First-principles data

1. YPt2Ga (P63/mmc, #194): r2SCAN meta-GGA volume 18.6 Å3/atom
2. Li3V2F8 (P21/c, #14): r2SCAN+U volume 10.7 Å3/atom
3. MnCr3P6Te2O24 (P1): r2SCAN+U volume 12.6 Å3/atom
4. Sc6Sb2AsSe3 (C2/m, #12): r2SCAN meta-GGA volume 22.1 Å3/atom
5. CsCuTcBr6 (P312, #149): r2SCAN+rVV10 volume 34.5 Å3/atom
6. KAgNi2F6 (P4/mmm): r2SCAN+U volume 12.6 Å3/atom
7. tellurium dioxide (Pnma, #62): r2SCAN+rVV10 volume 14.2 Å3/atom; vs lab value: TeO2 (P41212): volume = 14.66 Å³/atom (diffraction)
8. RhAuSb6 (C2/m, #12): r2SCAN+rVV10 volume 26.8 Å3/atom
9. La4AsS3 (I4/mmm, #139): r2SCAN+rVV10 volume 26.3 Å3/atom
10. Cs2InVI6 (C2/m, #12): r2SCAN+U+rVV10 volume 42.5 Å3/atom
11. K2TlNpBr6 (P21/c): r2SCAN+U volume 37.6 Å3/atom
12. ScIrIn5 (P4/mmm, #123): r2SCAN meta-GGA volume 21.9 Å3/atom
13. Pr(HSeO3)(SeO3) (Pca21, #29): r2SCAN+rVV10 volume 13.8 Å3/atom
14. Ni3Pt4Sn (I4/mmm): r2SCAN meta-GGA volume 14.2 Å3/atom
15. PbMn2Br6 (C2/m, #12): r2SCAN+U+rVV10 volume 29.9 Å3/atom
16. LaFeIn2 (Cmcm): r2SCAN meta-GGA volume 24.0 Å3/atom